Simulation summary

Within PET-OMAD-S (machine-learned potential), MoCuZn₂ (P4/mmm) is found to have a formation enthalpy of 0.0 eV atom⁻¹. Na₄HF₃ (Pm3̄m) was studied in DSH, where its calculated energy gap equals 9.8 eV. Within r²SCAN, AgZn₂AlTe₄ (I4̄2m) is found to have a ρ_calc of 5.435 g cm⁻³, a mean nearest-neighbour distance of 2.656 Å, a lattice parameter a of 6.231 Å, a c lattice constant of 12.21 Å and an average of the 4 shortest interatomic distances from the Ag site of 2.772 Å. KAuO2 (C2/m) was studied in mBJ, where its effective mass of electrons equals 1.30 m₀. Within PET-OMat-S+D3(BJ) (machine-learned potential), AuHg₂AlS₄ (I4̄2m) is found to have a formation enthalpy of -0.4 eV atom⁻¹. Within r²SCAN, 4H-SiC (P63mc) (at 10 GPa) is found to have a calculated energy gap of 2.6 eV. As measured, SiC (4H, P63mc) at ambient pressure has a band gap of 3.3 eV (indirect). Within HSE, Rh₂CuAl₂ (P3m1) is found to have a formation enthalpy of -0.7 eV atom⁻¹. ordered Sr₀.₈Ba₀.₂S (I4/mmm) was studied in AM05, where its formation enthalpy equals -2.1 eV atom⁻¹. Within GGA-PBEsol, Ta (Im-3m) is found to have a bulk resistivity at room temperature of 13 μΩ-cm. Experimentally, Ta (Im-3m) has a resistivity of 12.6 μΩ cm (273 K). Within TM, Ti₂NbRuAl₄ (Pmmm) is found to have a density of states within about 0.2 eV of the Fermi energy of 0.697 states/eV per atom. ZrNiGeSi (Pmn2₁) was studied in r²SCAN, where its density of states within about 0.2 eV of the Fermi energy equals 0.258 states/eV per atom. AlInGa₂S₄Se₂ (P1) (uniaxial ε_[010] = +2.4%, ε_⊥ = 0) was studied in MACE-MPA-0 (machine-learned potential), where its lowest zone-centre optic mode frequency (negative when imaginary) equals 34.58 cm⁻¹. Within HSE06+BSE, Na₂ZnSiSe₄ (I4̄) is found to have an index of refraction n at a wavelength of 589 nm accounting for electron-hole attraction of 2.576. Within MACE-MPA-0 (machine-learned potential), BaSrPt₂Ga₂ (P3̄m1) is found to have a modulus of rigidity (Hill average) of 15.26 GPa, a VRH-averaged elastic modulus E of 41.72 GPa, an elastic stiffness constant C11 of 91.27 GPa, an elastic stiffness constant C12 of 69.88 GPa, an elastic stiffness constant C13 of 37.85 GPa and an elastic stiffness constant C33 of 48.76 GPa. Ti₂N₂O (I4/mmm) was studied in HSE12s, where its calculated energy gap equals 1.9 eV. La₄CSeS₂ (P2/m) was studied in r²SCAN, where its ρ_calc equals 5.806 g cm⁻³, its mean nearest-neighbour distance equals 2.849 Å, its lattice parameter a equals 7.166 Å, its unit-cell edge length b equals 4.112 Å, its c lattice constant equals 7.295 Å and its angle between the a and c axes of the conventional cell equals 109.0 deg. Within r2SCAN+rVV10, V₃Mn₆Zn₂Cd (Cmmm) (remark: doubtful) is found to have a density of states within about 0.4 eV of the Fermi energy of 0.438 states/eV per atom, a spin polarization P close to the Fermi level of 0.79 % and a highest spin magnetic moment among all atomic sites of 3.629 μB. Ta₇W (Cmmm) was studied in SevenNet-l3i5 (machine-learned potential), where its modulus of rigidity (Hill average) equals 28.70 GPa, its VRH-averaged elastic modulus E equals 82.21 GPa, its Poisson's ratio ν_H in the Hill approximation equals 0.432, its isotropic aggregate V_P equals 3.801 km s⁻¹, its v_t (polycrystal) equals 1.313 km s⁻¹ and its θ_D from the mean sound velocity equals 169.3 K. Sc3Ni2Zn (P4/mmm) was studied in BLYP, where its V/N equals 17 Å³ per atom. CaTlO₆I (P312) was studied in SevenNet-0+D3(BJ) (machine-learned potential), where its modulus of rigidity (Hill average) equals 36.26 GPa, its VRH-averaged elastic modulus E equals 95.72 GPa, its elastic stiffness constant C11 equals 180.2 GPa, its elastic stiffness constant C12 equals 107.5 GPa, its elastic stiffness constant C13 equals 48.75 GPa and its elastic stiffness constant C33 equals 97.08 GPa. PbNb₂O₆ (lead niobate) (C2/m) (biaxially strained by +3% in the (001) plane, cell otherwise fixed) was studied in ωB97X, where its calculated energy gap equals 8.9 eV. Within GGA-PBEsol, CuMgZnAlS₄ (I4̄) is found to have an ε_s of 8. Within DFT-LDA, V₂CuGa (Pmmm) (remark: doubtful: it includes the strain energy of another functional's geometry) is found to have a formation enthalpy of -0.1 eV atom⁻¹. PdPbF6 (R-3) was studied in HSE (remark: doubtful: it relaxed to a cell whose proportions differ from the given one's by over 8%), where its calculated energy gap equals 3.5 eV.